Computed values

CaCoOS (space group Cmc21), +3% shear strain between [010] and [100] by HSE06 -> highest zone-centre vibration of the computed cell 654.7 cm⁻¹, largest spin moment on one atom 2.443 μB, energy relative to the unstrained cell 1.840 meV/atom, shear stress 1.148 GPa [observed: unstrained CaCoOS (P63mc): ordered moment 2.72 μB (for Co, 8 K, neutron powder diffraction)]
AuCN (space group P6mm) by optB88-vdW -> volume 16.4 Å³/atom
Zr2Ir (space group I4/mcm) by HSE06 -> density of states within about 0.2 eV of the Fermi level 0.699 states/eV per atom
Ca1 Lu2 S3 (space group P-3m1, No. 164) by HSE03 -> theoretical band gap 0.00 eV
In1 Ti2 W1 (space group P4/mmm, No. 123), +3% [110] uniaxial strain, lateral dimensions fixed by PET-OMat-S (machine-learned potential) -> lowest optical phonon at the zone centre (negative if imaginary) 105.7 cm⁻¹
In5AlAs2Sb4 (space group P3m1), +1% biaxial strain in the (0001) plane by r2SCAN -> lowest optical phonon at the zone centre (negative if imaginary) 25.02 cm⁻¹
Pd1 Si1 V1 (space group P63/mmc, No. 194) by vdW-DF-cx -> density of states within about 0.2 eV of the Fermi level 1.017 states/eV per atom, spin polarisation near the Fermi level 23.26 %, largest spin moment on one atom 0.323 μB
ScLu2AlO6 (space group C2/m) by HSE06+BSE -> refractive index at 589 nm with excitons 2.075
Au2 Mg1 Mn1 N2 Ni4 (space group I4/mmm, No. 139) by HISS (remark: not the ground state) -> theoretical band gap 0.00 eV
H4 Rb4 S1 Se2 Te1 (space group Cm, No. 8) by PBEsol -> lowest optical phonon at the zone centre (negative if imaginary) 22.74 cm⁻¹, mean electronic relative permittivity 3.258, long-wavelength refractive index (mean over directions) 1.805
Ir1 W7 (space group Pm-3, No. 200) by PET-MAD-S 1.6 (machine-learned potential) -> bulk modulus 257 GPa
Hg6 Mg1 Te7 (space group R3m, No. 160), uniaxial [0001] strain of +1.6% by PET-MAD-S 1.6+D3(BJ) (machine-learned potential) -> volume 34.8 Å³/atom
Ta2 V1 (space group P4/nmm, No. 129), at the lattice parameters of Ta2Mo by r2SCAN -> lowest optical phonon at the zone centre (negative if imaginary) 51.40 cm⁻¹
Nb2CSb MAX phase by mBEEF -> formation energy -0.47 eV/atom
Ca2Li3 (space group P-3m1) by PET-MAD-S 1.6 (machine-learned potential) -> lowest optical phonon at the zone centre (negative if imaginary) 101.2 cm⁻¹
fcc iridium, uniaxial [110] strain of +0.8% by LDA -> volume 13.8 Å³/atom [observed: unstrained Ir (Fm-3m): volume 14.15 Å³/atom (diffraction)]
Al1 Ga1 Mg1 (space group Imma, No. 74) by r²SCAN-L -> volume 18.0 Å³/atom
Ba1 O6 Pb1 W2 (space group Fm-3m, No. 225) by HSE06 (remark: doubtful: the cell and its end members may not have kept one structure) -> energy of mixing from BaWO3 and PbWO3 in the Pm-3m structure 0.814 meV/atom
BeCdSi2As4 (space group I-4), -0.75% uniaxial strain along [001] by HSE06 (remark: without LO-TO splitting) -> highest zone-center phonon 481 cm-1
aluminium monoxycarbide (space group R-3m, No. 166) by TASK -> electron effective mass 0.34 m_e
Ca2 Ru1 Zn3 (space group R-3m, No. 166) by rVV10 -> density of states within about 0.2 eV of the Fermi level 0.553 states/eV per atom
Cu2InGaTe4 (space group I-42m), +1% biaxial strain in the (001) plane by PBEsol -> lowest optical phonon at the zone centre (negative if imaginary) 48.56 cm⁻¹
CdZnO2 (space group I-42d) by r2SCAN -> theoretical band gap 0.35 eV
Cd2 Hg2 S1 Se3 (space group C2, No. 5) by MACE-MPA-0+D3(BJ) (machine-learned potential) -> bulk modulus 46 GPa